Calculated properties

With LDA, we obtain for Ag (Fm-3m) a volume per atom of 16.1 Å3/atom. Experiment gives it a volume of 16.87 Å³/atom (diffraction).
Calculations on the (010) surface plane of monoclinic SnHfO4 (#11) (3.5 Å thick) with GGA-PBEsol yield a valence band maximum below the vacuum level of 7.83 eV.
With vdW-DF-C09, we obtain for a neutral silicon vacancy (V_Si) (site 4 of 4) in rhombohedral PbSi4C5 (#160) (30-site supercell, all Δμ = 0 relative to the elemental phases) (remark: doubtful: it includes the strain energy of another functional's geometry) a ΔEf of 7.56 eV.
With EAM (force field), we obtain for trigonal AlAgCo (#156) a bulk modulus K of 133 GPa.
With PBE+D3, we obtain for the (11-20) surface plane of hexagonal Cs3HBr2 (#187) (9.8 Å thick) a valence band maximum below the vacuum level of 3.47 eV.
With PET-OMat-S (machine-learned potential), we obtain for monoclinic AlSc2N3 (#11) a volume per atom of 10.5 Å3/atom.
Calculations on a neutral tantalum vacancy (V_Ta) in tetragonal Ta4ZrC5 (#87) (30-site supercell, all Δμ = 0 relative to the elemental phases) with MACE-MPA-0 (machine-learned potential) yield a ΔEf of 4.57 eV.
Calculations on In7Mo (Im-3m) with GGA-PBE (remark: not the ground state) yield a total magnetic moment per atom of 0.24 μB/atom.
With GGA-PBE, we obtain for the (100) surface plane of tetragonal Al4CuPt (#97) (6.1 Å thick) a mean NN distance of 2.509 Å, a film thickness (nucleus to nucleus) of 4.870 Å and a shortest interatomic distance d_min of 2.491 Å.
Calculations on hexagonal CoW (#187) with r²SCAN (remark: doubtful: it includes the strain energy of another functional's geometry) yield a formation enthalpy of 0.39 eV per atom.
With LDA, we obtain for an isolated sheet of rhombohedral TiGePTe2 (#160) (2 layers thick) (remark: doubtful) a work function of 5.12 eV.
With HSE06@PBE, we obtain for monoclinic Bi2Sb2S3Te3 (#8) a calculated largest spacing between adjacent energy levels near the Fermi level of 0.667 eV and a calculated occupied-unoccupied gap of 0.667 eV.
Calculations on a neutral Cd-on-Te antisite in wurtzite CdTe (P63mc) (36-atom cell) with GGA-PBEsol (remark: doubtful: a missing or small moment may come from starting with too little spin, or none) yield a total magnetization of the cell of 0.000 μB and a highest spin magnetic moment among all atomic sites of 0.000 μB.
Calculations on the (100) surface plane of tetragonal Al6VY (#107) (10.0 Å thick) with GGA-PBEsol yield a surface energy σ of 1.41 J/m².
Calculations on rhombohedral Pd2La3 (#148) with r²SCAN yield a density of states N(E) averaged over approximately EF ± 0.4 eV of 0.988 states/eV per atom.
With GGA-PBE, we obtain for a neutral niobium vacancy (V_Nb) in trigonal NbTa2C3 (#164) (24-atom host supercell) a density of states N(E) averaged over approximately EF ± 0.4 eV of 0.280 states/eV per atom.